First-principles data

When Ge1 Si5 [P3m1] ((0001)-plane biaxial strain: +0.75%) is calculated with PBEsol, the lowest optical phonon frequency at Γ (imaginary shown as negative) is 82.92 cm⁻¹.

When Al2 Cu1 Ni1 [P4/mmm] ((001) plane strained biaxially by +3.6%, remaining dimensions unchanged) is calculated with PBEsol, the average DOS within approximately ±0.2 eV of the Fermi level is 0.263 states/eV per atom, the average band velocity magnitude at EF is 8.590 10⁵ m/s and the E_strained − E_unstrained is 27.35 meV atom⁻¹.

When Ca1 Hf1 Mo1 O6 [F-43m] is calculated with PBE, the density is 5.441 g/cm3, the average nearest-neighbour interatomic distance is 2.029 Å, the lattice parameter a is 7.943 Å and the average nearest-neighbor distance at the 12-coordinate Ca site is 2.809 Å.

When LiNbO3 [R3c] is calculated with LDA, the calculated band gap Eg is 3.50 eV. When LiNbO3 (R3c) is measured, the band gap is 4.0 eV (approximate value).

When silicon dioxide [P3_221] (at 9 GPa) is calculated with CHGNet 0.3.0 (machine-learned potential), the atomic volume is 11.0 Å3/atom. As measured, SiO2 (P3121) at ambient pressure has a volume of 12.56 Å³/atom (diffraction).

When Eu2 Ga5 Ru3 [Ibam] is calculated with PBE+U, the lattice parameter a is 10.03 Å, the b-axis lattice constant is 12.95 Å and the unit-cell parameter c is 5.923 Å.

We ran LDA on As1 Ga3 In1 Sb3 [Cm] and found that its atomic volume is 27.7 Å3/atom.

When dimagnesium silicate [P-3m1] ((10-10)-plane biaxial strain: -1.5%) is calculated with rigid-ion Morse (force field), the atomic volume is 10.6 Å3/atom. As measured, unstrained Mg2SiO4 (Pnma) has a volume of 10.36 Å³/atom (295 K, diffraction).

When TiCu [P-6m2] (-0.8% biaxial strain in the (0001) plane) is calculated with PBEsol (remark: without LO-TO splitting), the highest-frequency Γ mode without LO–TO splitting is 254 cm⁻¹.

We ran B3LYP on Al1 Ga2 In1 Se6 [Cm] and found that its calculated Eg (direct) is 1.421 eV.

When GeAl [Cmmm] is calculated with PBE (remark: doubtful: it includes the strain energy of another functional's geometry), the E_form is 0.19 eV per atom.

When Cr1 Hf2 N3 [P-3m1] ((0001)-plane biaxial strain: +4.5%) is calculated with PBE+rVV10L, the net magnetic moment μ is 0.21 μB per atom.

When Nb2 O9 Sr1 V2 [Aea2] is calculated with PBE+U, the maximum atom-resolved spin moment is 1.860 Bohr magnetons.

When Hg2 Se1 Te1 [R3m] (in the unit cell of Cd2SeTe) is calculated with Stillinger-Weber (force field), the lowest optical phonon frequency at Γ (imaginary shown as negative) is 41.24 cm⁻¹.

When 2H-copper indium oxide [P6_3/mmc] is calculated with r²SCAN, the atomic volume is 13.7 Å3/atom. Measurements on CuInO2 (R-3m) find a volume of 13.60 Å³/atom (diffraction).

We ran PET-MAD-S 1.6 (machine-learned potential) on In1 N8 Sc1 Y6 [P2/m] and found that its modulus of rigidity (Hill average) is 109.8 GPa and its polycrystalline Young's modulus (Hill) is 266.7 GPa.

We ran rev-vdW-DF2 on 1T-niobium(IV) selenide and found that its average DOS within approximately ±0.2 eV of the Fermi level is 0.596 states/eV per atom and its average band velocity magnitude at EF is 4.685 10⁵ m/s.

When Ir1 Ni1 Si2 [Pmn2_1] is calculated with r²SCAN (remark: doubtful: it includes the strain energy of another functional's geometry), the E_form is -0.64 eV per atom.

When Pt7Si4 [Imm2] (-0.5% biaxial strain in the (100) plane) is calculated with PBEsol, the lattice parameter a is 3.754 Å, the b-axis lattice constant is 11.93 Å, the unit-cell parameter c is 7.090 Å, the density is 15.46 g/cm3, the average nearest-neighbour interatomic distance is 2.418 Å and the shortest Pt–neighbor distance in the first coordination shell is 2.349 Å.

We ran PBEsol on H1 O3 Ta1 [R-3c] and found that its calculated band gap Eg is 2.44 eV. Experiment gives H1 O3 Ta1 (phase not stated) an optical gap of 4.7 eV (powder, described as N-doped, UV-vis diffuse reflectance).

When Pt [Fm-3m] is calculated with PBEsol, the atomic volume is 15.0 Å3/atom. In the lab, it shows a volume of 15.08 Å³/atom (diffraction).

We ran r²SCAN0 on rosiaite-type lead metaantimonate ((11-20)-plane biaxial strain: +0.5%) and found that its calculated Eg (direct) is 4.693 eV.

When Mo1 S3 Te1 Zr1 [P3m1] is calculated with LDA, the average DOS within approximately ±0.2 eV of the Fermi level is 0.623 states/eV per atom.

When Ge3 N8 Si3 [R3] (+4.5% shear deformation between [0001] and [11-20]) is calculated with RPBE (remark: doubtful), the hole eff. mass (directional harmonic avg.) is 1.289 mₑ.

We ran GFN1-xTB (tight binding) on TaMoPt2Se8 [P-6m2] (remark: doubtful: it relaxed to a cell whose proportions differ from the given one's by over 8%) and found that its calculated band gap Eg is 0.00 eV.

We ran LDA on diamond cubic elemental silicon (remark: without LO-TO splitting) and found that its highest-frequency Γ mode without LO–TO splitting is 519 cm⁻¹. Experiment gives it a highest zone-centre phonon of 520 cm⁻¹ (Raman scattering).

We ran rSCAN on TiNb2N3 [P-3m1] and found that its average DOS within approximately ±0.2 eV of the Fermi level is 0.415 states/eV per atom.

When Sr2HfNbO6 [I4/m] is calculated with PBEsol, the density is 6.837 g/cm3, the average nearest-neighbour interatomic distance is 2.144 Å, the lattice parameter a is 5.680 Å, the unit-cell parameter c is 8.169 Å and the average nearest-neighbor distance at the 6-coordinate Nb site is 2.017 Å.

We ran r²SCAN on As1 B1 Ga1 N1 [P3m1] (in the unit cell of GaBNP) (remark: doubtful: the gap is so narrow that the bands may be crossed or inverted) and found that its calculated Eg (direct) is 0.108 eV.

When Ge1 Ni1 Pt1 [Pm] ((010)-plane biaxial strain: -0.8%) is calculated with PBE, the lattice parameter a is 6.445 Å, the b-axis lattice constant is 3.682 Å, the unit-cell parameter c is 7.283 Å, the density is 12.55 g/cm3, the average nearest-neighbour interatomic distance is 2.393 Å and the shortest Ge–neighbor distance in the first coordination shell is 2.288 Å.

We ran PBEsol0 on germanium(II) sulfide [R3m] (+1% [0001] uniaxial strain) (remark: doubtful: the step to a band edge, which was taken from another method's bands, may not hold here) and found that its calculated band gap Eg is 0.83 eV. Measurements on unstrained GeS (Pnma) find a band gap of 1.6 eV.

We ran PET-OMat-S (machine-learned potential) on Ag1 Al4 Cu1 [Cmmm] (remark: without LO-TO splitting) and found that its highest-frequency Γ mode without LO–TO splitting is 333 cm⁻¹.